First-principles data

According to DD-PBE0, Cs2SrCdCl6 (#225) (+0.8% equibiaxial strain in (110)) has a computed energy gap of 7.36 eV.
At the OFR2 level, Y3Zr2N4 (#164) shows a volume of 15.0 Å³/atom.
According to SCAN, NaAlSe2 (#5) (uniaxial strain ∥ [010]: +1.2%) has a computed energy gap of 3.22 eV.
At the LDA level, TaRhGe (#216) shows a computed energy gap of 1.00 eV.
At the r2SCAN level, Ga7P2As5 (#160) shows a CBM effective mass of 0.08 mₑ.
According to r2SCAN, BaZrN2 (#122) has a formation energy per atom of -1.46 eV/atom.
At the r2SCAN+D3(BJ)-ATM level, Ag2AsPN4 (#82) shows a CBM effective mass of 0.31 mₑ.
According to vdW-DF-C09, Mo6PtCu (#200) has a DOS within ~0.2 eV of EF of 0.839 states/eV per atom.
At the PET-OMat-S (machine-learned potential) level, ordered In0.5Ga0.5Sb (#160) shows a lowest zone-center optical phonon frequency (negative if imaginary) of 26.80 1/cm.
In the lab, In2S3 (R-3c) at ambient pressure shows a volume of 21.83 Å³/atom (diffraction). According to PET-MAD-S 1.6 (machine-learned potential), In2S3 (#167) (P = 4 GPa) has a volume of 21.3 Å³/atom.
At the LAK level, La3Ag2Al (#164) shows a DOS within ~0.2 eV of EF of 0.931 states/eV per atom.
According to HSE06, V3WSi2C2 (#156) (remark: doubtful: it includes the strain energy of another functional's geometry) has a formation energy per atom of -0.48 eV/atom.
At the PET-OMAD-S (machine-learned potential) level, MnP-type PtGe shows a highest Γ-point phonon frequency of the simulation cell of 248.7 1/cm.
According to PET-OMat-S (machine-learned potential), HfTaSi2 (#123) has a lowest zone-center optical phonon frequency (negative if imaginary) of 100.8 1/cm.
According to r2SCANh, Ca3S2Se (#164) (-2.4% equibiaxial strain in (10-10)) has a computed minimum direct energy gap of 3.807 eV.
At the PBEsol level, HfNbN2 (P-3m1) (2 + 2 superlattice) shows a B0 of 307 GPa.
At the PBEsol level, TiRuAl2 (F-43m) (at 8 GPa) shows a lowest zone-center optical phonon frequency (negative if imaginary) of 212.4 1/cm, a mean κ_lat (T = 300 K) of 18.93 W/mK and an average lattice thermal conductivity of the isotopically pure crystal at room temperature of 19.61 W/mK.
According to Stillinger-Weber (force field), Hg3S2Se (Imm2) has a lowest zone-center optical phonon frequency (negative if imaginary) of 59.60 1/cm.
At the r2SCAN level, ZrAgGa (#194) shows a theoretical density of 8.132 g/cm^3, an average nearest-neighbor distance ⟨dNN⟩ of 2.743 Å and a mean interatomic distance between zirconium and its 14 nearest neighbouring atoms of 3.047 Å.
According to SCAN, NaAlSnTe4 (I-4) has a volume of 37.0 Å³/atom.
According to PBEsol, Zr3Co4Ge4 (#71) (-0.8% equibiaxial strain in (001)) has a lowest zone-center optical phonon frequency (negative if imaginary) of 97.97 1/cm.
At the BEEF-vdW level, Cs2Rb2BeAs2 (#166) shows a stiffness matrix element C33 of 26.44 GPa, a stiffness matrix element C44 of 3.14 GPa, a highest Γ-point phonon frequency of the simulation cell of 738.8 1/cm, a Poisson's ratio from the Hill-averaged bulk and shear moduli of 0.320, a longitudinal sound velocity vl (polycrystalline) of 2.422 km s⁻¹ and a S-wave velocity of the polycrystalline material of 1.246 km s⁻¹.
At the PBEsol level, Li2Ga2Se3S (#5) shows a hole conductivity effective mass (directional harmonic mean) of 0.466 mₑ, a Voigt–Reuss–Hill shear modulus of 18.20 GPa, a VRH Young's modulus of 47.49 GPa, a highest Γ-point phonon frequency of the simulation cell of 372.1 1/cm, a ΔH_mix relative to LiGaS2 (I-42d) and LiGaSe2 (I-42d) of 2.313 meV atom⁻¹ and a Poisson's ratio from the Hill-averaged bulk and shear moduli of 0.304.
According to r2SCAN+D3(BJ)-ATM, MgAgCl3 (#148) (+3% equibiaxial strain in (0001)) has a static refractive index n(0) averaged over directions of 1.813 and a double refraction (ne − no) of -0.075.